First-principles data

Task: estimate the rev-vdW-DF2 result for Hf2TiSSe5 (P3m1) (+0.5% biaxial strain in the (0001) plane).
Answer: volume 23.5 Å³ per atom

Task: estimate the SevenNet-0 (machine-learned potential) result for monoclinic Sc4As2Se3 (C2/m, monoclinic).
Answer: volume 22.8 Å³ per atom

Q: What does hybrid DFT (HSE06) give for tetragonal WCuRbO4 (I-4, tetragonal) (ε_biax = -3% in the (001) plane)?
A: The volume is 19.4 Å³ per atom.

When Ti2Sn (P63/mmc) is measured, the volume is 17.81 Å³/atom (diffraction).
Task: estimate the SevenNet-0 (machine-learned potential) result for Ti2Sn (P63/mmc).
Answer: volume 18.5 Å³ per atom